Formula & Space group & System & Theory & Remark & Result & experiment \\
\hline
NbAs$_{2}$ & C2/m, #12 & initial symmetry C2/m & PET-MAD-S 1.6 (machine-learned potential) & - & cell volume per atom 18.4 Å³ per atom & volume = 18.01 Å³/atom (295 K, diffraction) \\
AlAs & Pa-3 & - & PET-OMat-S (machine-learned potential) & without LO-TO splitting & maximum zone-center phonon frequency (no LO-TO splitting) 339 cm⁻¹ & AlAs (zinc blende, F-43m): highest zone-centre phonon = 363 cm⁻¹ (Raman) \\
Ca$_{3}$Zn$_{2}$CdS$_{3}$Se$_{3}$ & P31m, #157 & - & DFT-PBE & - & effective mass of electrons 0.16 mₑ & - \\
ZrAlN2 & P-3m1 & - & DFT-PBE & - & cell volume per atom 10.6 Å³ per atom & - \\
SnO$_{2}$ & P3$_{2}$21, #154 & - & DFT-r2SCAN & - & calculated E$_{gap}$ 2.41 eV & SnO2 (P42/mnm): band gap = 3.7 eV (n-type) \\
C & - & sheet, -3% biaxial strain in its plane & Tersoff (force field) & - & strain energy per atom 62.26 meV atom⁻¹; mean normal membrane stress (tension positive) -13.28 N/m & - \\
Sc2Al3BN6 & Cm & - & DFT-r2SCAN & doubtful & directional harmonic mean hole mass ⟨1/m$_{h}$*⟩⁻¹ 3.947 mₑ & - \\
SrPbTi2O6 & Imm2 & - & PBE+U & - & effective mass of electrons 0.87 mₑ & - \\
GeSi$_{9}$C$_{2}$ & Cm, #8 & biaxially strained by +1.5% in the (010) plane & PET-OMAD-S (machine-learned potential) & - & strain energy per atom 5.705 meV atom⁻¹; average of the two in-plane principal stresses (tension taken as positive) 3.537 GPa & - \\
Ti$_{2}$GeSi & P4/mmm, #123 & under 8 GPa pressure & DFT-PBE & - & D(E) averaged from about 0.2 eV below to about 0.2 eV above E$_{F}$ 0.554 states/eV per atom; mean carrier speed at the Fermi energy 4.436 10⁵ m/s & - \\
Pt$_{2}$Ni$_{2}$GeSi$_{3}$ & Pm, #6 & - & SevenNet-0 (machine-learned potential) & - & E$_{form}$ -0.55 eV/atom & - \\
PbCaZr$_{2}$O$_{6}$ & P4/mmm, #123 & - & DFT (LDA) & - & lowest q = 0 optical phonon frequency ν$_{opt}$ (minus sign if imaginary) -173.6 cm⁻¹ & - \\
Na$_{2}$AgSn & P6$_{3}$/mmc, #194 & ε_[0001] = +1.5%, uniaxial & DFT-PBE & - & a-axis length 4.853 Å; c-axis lattice parameter 10.58 Å; density 4.196 g/cm3; average nearest-neighbor distance 3.050 Å; d$_{min}$(Sn–first shell) 2.802 Å; maximum distance from Sn to its first-shell neighbors 2.802 Å & - \\
AgAsNF & R3m & on the lattice of NaAsNF & PBE+D3(BJ) & without LO-TO splitting & maximum zone-center phonon frequency (no LO-TO splitting) 513 cm⁻¹ & - \\
MnPS$_{3}$ & C2/m, #12 & biaxially strained by +0.8% in the (001) plane & DFT-PBE & - & magnetic moment per atom 0.00 μ_B/atom & - \\
β-GaAlO3 & C2/m & -3% uniaxial strain along [010] & DFT-PBEsol & - & effective mass of electrons 0.30 mₑ & - \\
WNbS4 & P-6m2 & - & DFT (LDA) & - & cell volume per atom 17.6 Å³ per atom & - \\
GeBiSbSe$_{4}$ & I$\bar{4}$m2, #119 & - & DFT-PBE & - & density 6.224 g/cm3; average nearest-neighbor distance 2.864 Å; a-axis length 5.807 Å; c-axis lattice parameter 11.38 Å; average distance from the Se site to its first coordination shell 2.894 Å & - \\
Ba$_{2}$GaSbO$_{6}$ & P4/mmm, #123 & - & DFT (LDA) & doubtful & D(E) averaged from about 0.2 eV below to about 0.2 eV above E$_{F}$ 0.026 states/eV per atom & - \\
half-Heusler TiPtGe & F-43m & +0.8% uniaxial strain along [001] & PET-OMAD-S (machine-learned potential) & - & lowest q = 0 optical phonon frequency ν$_{opt}$ (minus sign if imaginary) 197.3 cm⁻¹ & - \\
ScAl$_{3}$N$_{4}$ & Pm$\bar{3}$m, #221 & - & DFT-PBE & - & calculated minimum vertical band gap 2.093 eV & - \\
Sn$_{4}$PbGe$_{3}$ & Pm, #6 & - & DFT-PBEsol & - & D(E) averaged from about 0.2 eV below to about 0.2 eV above E$_{F}$ 0.110 states/eV per atom & - \\
wurtzite CdSe & P6$_{3}$mc, #186 & - & DFT-PBEsol & - & arithmetic mean of the Voigt and Reuss shear moduli 15.16 GPa; VRH Young's modulus 41.50 GPa; elastic constant C$_{11}$ 74.16 GPa; elastic constant C$_{12}$ 45.25 GPa; elastic constant C$_{13}$ 38.23 GPa & shear modulus = 15.3 GPa, Young's modulus = 42 GPa, C11 = 74 GPa (hexagonal, class 6mm), C12 = 46.09 GPa (wurtzite, single crystal, 298 K, adiabatic), C13 = 38.9 GPa \\
WRuO4 & Cmmm & -2% biaxial strain in the (010) plane & rev-vdW-DF2 & - & D(E) averaged from about 0.2 eV below to about 0.2 eV above E$_{F}$ 0.432 states/eV per atom & - \\
Ca4Fe7Ni2O17 & P1 & - & PBE+U & - & calculated E$_{CBM}$ − E$_{VBM}$ over the mesh k-points only (may exceed the true E$_{g}$, taken as 0 if below 0.1 eV) 0.00 eV & - \\
theta-Al2O3 & C2/m & +4.5% biaxial strain in the (001) plane & DFT-PBE & - & average of the two in-plane principal stresses (tension taken as positive) 16.25 GPa & - \\
GaSe & - & 2D slab & HSE06+D3(BJ) & - & ionization potential 6.30 eV & - \\
hcp Sc & - & biaxially strained by +2.25% in the (10$\bar{1}$0) plane & DFT-PBEsol & - & D(E) averaged from about 0.2 eV below to about 0.2 eV above E$_{F}$ 2.042 states/eV per atom; mean carrier speed at the Fermi energy 2.273 10⁵ m/s; strain energy per atom 8.664 meV atom⁻¹; average of the two in-plane principal stresses (tension taken as positive) 2.380 GPa & - \\
Mo2SSeTe2 & P3m1, #156 & +2% isotropic strain within the (0001) plane & r2SCAN+rVV10 & - & cell volume per atom 23.0 Å³ per atom & - \\
NiAs-type MoN & - & - & DFT (LDA) & - & cell volume per atom 9.6 Å³ per atom & MoN (P63mc): volume = 10.01 Å³/atom (diffraction) \\
TiTaAl$_{2}$ & P2/m, #10 & - & DFT-PBEsol & doubtful: it includes the strain energy of another functional's geometry & E$_{form}$ -0.12 eV/atom & - \\
WSnS$_{2}$Te$_{2}$ & P$\bar{6}$m2, #187 & under 6 GPa pressure & PBE+D3(BJ) & - & cell volume per atom 20.8 Å³ per atom & - \\